Q: What does PBE+D3(BJ) give for SnSSe [P3m1] (constrained to the ZrSSe lattice)?
A: The calculated band gap is 0.69 eV.
When SnSSe (alloy, P-3m1) is measured, the band gap is 1.59 eV (nanostructure, diffuse reflectance).

Task: estimate the GGA-PBEsol result for PtGeSTe [R3m].
Answer: lowest optical phonon at the zone centre (negative if imaginary) 93.44 cm⁻¹

Task: estimate the r²SCAN result for Y2AlSi2 [Immm] (uniaxial [010] strain of +4.5%).
Answer: lattice constant a 4.035 Å, lattice constant b 5.955 Å, lattice constant c 8.668 Å, density 4.161 g/cm³, mean distance to the nearest neighbour 2.722 Å and shortest distance from Al to its first shell of neighbours 2.666 Å
When Y2AlSi2 (Immm) is measured, a = 4.05, b = 5.748, c = 8.663 Å (diffraction, on the paper's own axes).

Q: What does GGA-PBE give for Ca3Mn2O7 [Cmcm] (uniaxial [001] strain of -1.2%)?
A: The volume is 11.3 Å³ per atom.
In experiments on unstrained Ca3Mn2O7 (Cmcm), the volume is 11.21 Å³/atom (diffraction).

Q: What does GGA-PBE give for BaMnGe2 [I4/mmm]?
A: The net moment is 0.00 μB per atom.

Q: What does PBE0@PBE give for zinc metasilicate [C2/m]?
A: The calculated smallest direct gap is 5.336 eV.

Q: What does DFT-LDA give for VNbN2 [P3m1] (at 10 GPa)?
A: The density of states within about 0.4 eV of the Fermi level is 0.571 states/eV per atom.

Task: estimate the GGA-PBE result for cubic strontium zirconium oxide (at 7.5 GPa).
Answer: calculated band gap 3.43 eV

Q: What does PET-OMat-S (machine-learned potential) give for anatase-type zirconium oxide (biaxial ε∥ = +1.5%, (001) plane)?
A: The volume is 14.8 Å³ per atom.
Experiment gives unstrained ZrO2 (P21/c) a volume of 11.70 Å³/atom (diffraction).

Q: What does GGA-PBE give for Pt6PbSb [P4/mmm] (+0.75% uniaxial strain along [110])?
A: The volume is 17.3 Å³ per atom.

Task: estimate the GGA-PBEsol result for ordered Mg0.5Zn0.5O [R-3m] (uniaxial [0001] strain of -0.75%).
Answer: energy relative to the unstrained cell 0.493 meV/atom and uniaxial stress, positive in tension -2.030 GPa

Q: What does DFT-LDA give for tin(II) selenide [P6_3/mmc]?
A: The bulk modulus is 56 GPa.
Measurements on SnSe (alpha-SnSe, GeS type, orthorhombic Pnma) find a bulk modulus of 31.1 GPa (synchrotron powder XRD in DAC).

Q: What does GGA-PBE give for Ti2CoNiGe2 [Pmn21] (-1.2% biaxial strain in the (001) plane)?
A: The volume is 13.8 Å³ per atom.

Task: estimate the WC result for a 2D form of MoZrTaSe6.
Answer: work function 5.14 eV

Q: What does MACE-MPA-0 (machine-learned potential) give for NbZr2GeO8 [P-4m2]?
A: The energy of formation is -2.74 eV per atom.

Q: What does TPSS give for Ba2LaSbO6 [R-3]?
A: The calculated band gap is 4.30 eV.